Computed values

| Crystal | Symmetry | Case | lab value | Theory | Remark | Result |
|---|---|---|---|---|---|---|
| MnCoTe2 | Pmma, no. 51 | - | - | GGA-PBEsol | - | magnetic moment 0.6 Bohr magnetons per atom |
| Lu5Mn6Co13 | R-3m, no. 166 | - | - | GGA-PBE | - | volume 14 A^3/atom |
| xanthoconite (Ag3AsS3) | - | -2% uniaxial strain along [001] | - | r²SCAN | - | directionally averaged hole effective mass (harmonic mean) 1.341 m_0; E_strained − E_unstrained 0.791 meV atom⁻¹; longitudinal stress in uniaxial tension (+) or compression (−) -0.555 GPa |
| GeO2 | C2/c | -0.8% biaxial strain in the (001) plane | unstrained GeO2 (P42/mnm): volume = 9.20 Å³/atom (diffraction) | GGA-PBE | - | volume 16 A^3/atom |
| Y3ScSi6N8O6 | Cm, no. 8 | +1% uniaxial strain along [100], other dimensions held | - | GGA-PBEsol | - | calculated E_gap 2.6 eV |
| GeSb2Se2Te2 | - | 2D form | - | r²SCAN+rVV10 | doubtful | ionization potential 6.1 eV |
| HfZr5N6 | P-6m2, no. 187 | - | - | PET-OMat-S (machine-learned potential) | - | bulk modulus B 233 GPa |
| Zn2SeTe | P3m1 | +3% uniaxial strain along [0001] | - | DFT-LDA | - | minimum optical phonon frequency ω_min at the Γ point (imaginary modes negative) 46.73 1/cm |